Simulation summary

Compound	Symmetry	System	Theory	Remark	Result	experiment
PbOsBe	I4mm, no. 107	-	WC	-	calculated energy band gap 0.00 eV	-
CaBa₂O₃	C2/c, no. 15	-	GGA-PBEsol	without LO-TO splitting	highest Γ-point phonon frequency 552 1/cm	-
ZnMn₃C	Pm3̄m, no. 221	(110) biaxial strain, ε = -2.4%	r²SCAN	-	electronic density of states near the Fermi level (within about 0.2 eV) 0.387 states/eV per atom; spin polarization P close to the Fermi level -13.64 %; max. atomic spin moment m_s 3.159 Bohr magnetons; energy relative to the unstrained structure 13.50 meV per atom; average in-plane normal stress (+ tensile, − compressive) -7.494 GPa	unstrained ZnMn3C (Pm-3m): ordered moment = 1.3 μB (powder, for Mn, 295 K, neutron diffraction)
Al₂In₃As₂Sb₃	Imm2, no. 44	-	PET-OMAD-S+D3(BJ) (machine-learned potential)	-	average lattice thermal conductivity at 300 K 6.811 W/(m·K); direction-averaged lattice contribution to the thermal conductivity at 300 K with every element isotopically pure 6.835 W/(m·K)	-
CuAl	P6/mmm, no. 191	-	GGA-PBEsol	doubtful: the k-mesh, or the interpolation on it, may be too coarse; without LO-TO splitting	highest Γ-point phonon frequency 362 1/cm	-
As₂Se₃	C2/m, no. 12	+1.5% axial strain in the [100] direction	HSE06+D3(BJ)	-	calculated energy band gap 1.06 eV	unstrained As2Se3 (amorphous): optical gap = 1.76 eV (298 K, Tauc gap)
Ti2Rh6B	Fm-3m	-	HSE	-	calculated energy band gap 0.00 eV	-
Ag₂PdLiZr₈	I4/mmm, no. 139	shear strain of +1.5% between the [100] and [001] directions	PET-OMat-S (machine-learned potential)	-	energy relative to the unstrained structure 0.785 meV per atom; shear stress 0.795 GPa	-